First-principles data

RS-DDH run on Ba₂Sr₂P₂O [I4/mmm], (001) in-plane biaxial strain of -1% finished: theoretical lowest direct band-gap energy E_dir = 1.373 eV
PBEsol0 run on Ge₂Sn₃S₄Se₆ [P3m1] finished: theoretical lowest direct band-gap energy E_dir = 1.540 eV
DD-RSH-CAM run on MgZnO2 [R3m], -3% uniaxial strain along [11-20] finished: theoretical lowest direct band-gap energy E_dir = 4.950 eV [experimental value: MgZnO2 (alloy, P63mc): band gap 4.5 eV (film)]
DFT-r2SCAN run on Pb5S2Se2Te [R3m], +2% uniaxial strain along [0001], other dimensions held (remark: doubtful: the cell may not be fully relaxed) finished: theoretical lowest direct band-gap energy E_dir = 0.826 eV